Q: What does r²SCANh give for LiNi$_2$O$_4$ spinel?
A: The computed band gap is 0.0 eV.

Q: What does PBE give for tetragonal UIrSi$_3$ [I4mm]?
A: The computed band gap is 0.0 eV.
As measured, it has a band gap of 0 eV (a metal, no gap).

Task: estimate the HSE06 result for α-TeO$_2$ [P4$_1$2$_1$2].
Answer: computed band gap 4.1 eV
Measurements on it find an optical gap of 3.75 eV (α).

Q: What does r²SCAN+rVV10 give for tetragonal TlBiO$_2$I [P4/mmm]?
A: The computed band gap is 1.7 eV.

Q: What does HSE06 give for Sm2BeB2O7 [P212121] (remark: 4f levels left out)?
A: The computed band gap is 6.8 eV.

Task: estimate the HSEsol result for orthorhombic SrCaCdP$_2$ [Cmc2$_1$].
Answer: computed band gap 1.7 eV

Task: estimate the HSE06 result for hexagonal AuGaO$_2$ [P6$_3$/mmc].
Answer: computed band gap 1.1 eV

Q: What does r²SCAN give for cubic KHg$_3$ [Pm$\bar{3}$n]?
A: The computed band gap is 0.0 eV.
Measurements on KHg3 (phase not stated) find a band gap of 0 eV (a metal, no gap).

Q: What does HSE06 give for rhombohedral LiGe$_3$SbTe$_5$ [R3m]?
A: The computed band gap is 1.0 eV.

Q: What does DD-r²SCANH with spin-orbit coupling give for tetragonal Ba$_2$SbH [P4/nmm]?
A: The computed band gap is 1.3 eV.

Q: What does HSE06 give for hexagonal CaCuP [P6$_3$/mmc]?
A: The computed band gap is 0.4 eV.
In the lab, CaCuP (hexagonal, planar Cu-P sheets, P63/mmc) shows an optical gap of 2.5 eV (film, optical transmission and reflection).

Task: estimate the HSE06 result for orthorhombic Cs$_2$Hg$_3$S$_4$ [Ibam].
Answer: computed band gap 2.9 eV
When it is measured, the band gap is 2.8 eV.